Computed values

InNi$_{2}$O$_{4}$ (Fd-3m) was studied in r2SCAN, where its maximum local moment m$_{max}$ equals 1.32 μ_B, its spontaneous magnetization equals 0.46 T, its absolute spin polarisation at the Fermi level equals 100 % and its ferromagnetic stabilization energy relative to the lowest competing magnetic order equals 10 meV per magnetic atom.
Within r2SCAN, BaGe$_{3}$SiO$_{9}$ (P-6c2) is found to have a mass density of 4.62 g cm⁻³, a ΔE vs. competing phases of 58 meV atom⁻¹ and a crystal binding energy relative to isolated atoms of 5.43 eV atom⁻¹.
orthorhombic VCaO$_{3}$ (100) (Pnma) was studied in r2SCAN, where its surface energy γ equals 1.05 J m⁻².
Within learned potential, on a structure that it relaxed and DFT didn't, Pd$_{3}$Sr$_{2}$Sb$_{3}$ (001) (Immm) is found to have a ΔE_H* (MLFF energy and relaxation, not DFT-relaxed) of 0.378 eV, a CO adsorption energy from a machine learning potential (structure relaxed with that potential, not DFT) of -0.31 eV and an E$_{ads}$(H) − E$_{ads}$(CO) (ML potential energies and geometry, not DFT-relaxed) of 0.69 eV.
Within r2SCAN+rVV10, silver hexafluorotantalate (AgTaF$_{6}$) (Fm-3m) is found to have a mass density of 4.12 g cm⁻³, a ΔE vs. competing phases of 46 meV atom⁻¹ and a crystal binding energy relative to isolated atoms of 5.00 eV atom⁻¹.
PdNi$_{2}$ (103) (I4/mmm) was studied in RPA, on RPBE's structures, where its hydrogen adsorption energy in the random phase approximation equals -0.41 eV.
Within r2SCAN+rVV10, 2H-niobium disulfide (P6$_{3}$/mmc) is found to have a net magnetic moment μ of 0.00 μ_B/atom.
CuCd2InSe4 (I-42m) was studied in r2SCAN+rVV10, where its average volume per atom equals 26.2 Å^3/atom.
Within r2SCANh, MnAlSiO5 (Pnnm) is found to have a maximum local moment m$_{max}$ of 3.23 μ_B, a spontaneous magnetization of 0.00 T and a ferromagnetic stabilization energy relative to the lowest competing magnetic order of -60 meV per magnetic atom.
Within r2SCAN, Ho3Er3MnBi2 (P-62m) is found to have an average volume per atom of 28.0 Å^3/atom.
Within r2SCAN, MgCdZn2O4 (I-42m) is found to have a calculated E$_{gap}$ of 1.33 eV.
Sc$_{16}$NiCa$_{7}$Se$_{32}$ (C2/m) was studied in HSEsol, where its mass density equals 4.38 g cm⁻³ and its ΔE vs. competing phases equals 26 meV atom⁻¹.
Within r2SCAN, monoclinic rubidium tantalate is found to have a formation energy of -2.86 eV atom⁻¹.
Within r2SCAN, AlTa$_{2}$C MAX phase (P6$_{3}$/mmc) is found to have a shear modulus of 129 GPa and a Young's modulus E of 321 GPa. Experimentally, it has a shear modulus of 121 GPa (polycrystal, experiment) and a Young's modulus of 292 GPa (polycrystal, experiment).
Within r2SCAN, Pd$_{4}$B (C2/c) is found to have a mass density of 10.64 g cm⁻³, a ΔE vs. competing phases of -4 meV atom⁻¹, a crystal binding energy relative to isolated atoms of 4.75 eV atom⁻¹ and a density of states at the Fermi level of 0.28 per eV per atom.
Within r2SCAN+rVV10, Ga$_{16}$In$_{15}$RhSb$_{32}$ (C2) is found to have an average volume per atom of 31.1 Å^3/atom.
The (111) surface of Sc6Mg2O (Fm-3m) was studied in r2SCAN (remark: on (111), nearest to Mg and Sc), where its energy of dissociatively adsorbed H$_{2}$ with adjacent fragments, using the r²SCAN functional equals -2.02 eV.
ZnKAs (11-24) (P6$_{3}$/mmc) was studied in r2SCAN, where its surface energy γ equals 0.47 J m⁻².
Within r2SCAN+rVV10, AgZn$_{2}$O$_{4}$B (P2$_{1}$/c) is found to have a B$_{0}$ of 81 GPa.
Within r2SCAN, BaZnF4 (Cmc21) is found to have a shear modulus of 27 GPa and a Young's modulus E of 72 GPa.
NbTiSe$_{5}$ (P-1) was studied in r2SCAN+rVV10, where its maximum local moment m$_{max}$ equals 0.40 μ_B, its spontaneous magnetization equals 0.00 T, its absolute spin polarisation at the Fermi level equals 0.00 % and its ferromagnetic stabilization energy relative to the lowest competing magnetic order equals -12 meV per magnetic atom.
Bi$_{3}$Ba$_{5}$O (I4/mcm) was studied in HSE06, where its calculated E$_{g}$ (direct) equals 0.44 eV.
B33 NiZr (010) (Cmcm) was studied in the study of adsorption in BEEF-vdW (on RPBE's structures), where its Bayesian error estimate σ for the adsorption energy of oxygen (BEEF-vdW) equals 0.27 eV.
Within r2SCAN, PdCoGe$_{2}$ (011) (Pmc2$_{1}$) is found to have a surface energy γ of 1.53 J m⁻².
InCs$_{3}$F$_{6}$ (Fm-3m) was studied in r2SCAN+rVV10, where its formation energy equals -3.00 eV atom⁻¹.
cubic Sn$_{3}$Y was studied in r2SCAN, where its net magnetic moment μ equals 0.00 μ_B/atom.
Co6Al19 (C2/m) was studied in r2SCAN (remark: another defect is cheaper), where its lowest formation energy of an A$_{B}$ + B$_{A}$ antisite defect pair equals 1.48 eV.
Nb5In2 (I4/mmm) was studied in r2SCAN+rVV10, where its shear modulus equals 65 GPa and its Young's modulus E equals 170 GPa.
BiSbS$_{3}$ (Pnma) was studied in an optimally tuned hybrid (PBE-based), where its tuned fraction of short-range exact exchange equals 19.8 % and its Wannier spread Ω of the orbital used for tuning equals 3.23 Å².
InCa$_{4}$N (Cmcm) was studied in r2SCAN+rVV10, where its average volume per atom equals 26.3 Å^3/atom.
Within r2SCAN, an isolated Y impurity in Zr$_{3}$ScN (Pm-3m) is found to have a ΔH$_{sol}$(Y) of 0.48 eV, an enthalpy of solution of Y at saturation of 0.48 eV and a change in crystal volume on incorporating a single yttrium impurity of 6.0 Å^3.
Within r2SCANh, BiGa$_{17}$O$_{42}$As$_{6}$ (P1) is found to have an average volume per atom of 11.7 Å^3/atom.